Calculated properties

Crystal; Symmetry; Case; Method; Computed energy gap [eV]; expt.
W2S3Se; -; two-dimensional (2D) nanosheet, uniaxially strained by +1.5% along a shortest lattice vector; PW91; 1.81; -
rhombohedral Mg2Cd2TeSe3; R3m, rhombohedral; at the lattice parameters of Mg2Zn2TeSe3; PBE0; 2.73; -
trigonal Cs4RhAuC4; P-3m1, trigonal; -; PBEsol; 0.88; -
orthorhombic Ga2PAs; Pmn2_1, orthorhombic; (001) in-plane biaxial strain of +2%; GW (G₀W₀@PBE); 1.58; unstrained Ga2PAs (alloy, F-43m): band gap 2.0 eV (300 K)
rhombohedral CdPbSSe; R3m, rhombohedral; at the lattice parameters of CdHgSSe; HSE06; 1.30; -
SnGeSb4Te8; -; sheet; PBEsol; 0.17; -
trigonal MgZn5S6; P3m1, trigonal; -; LDA (VWN); 2.06; -
rhombohedral platinum monogermanide (PtGe); R-3m, rhombohedral; -; LDA; 0.00; PtGe (phase not stated): band gap 0 eV (a metal, no gap)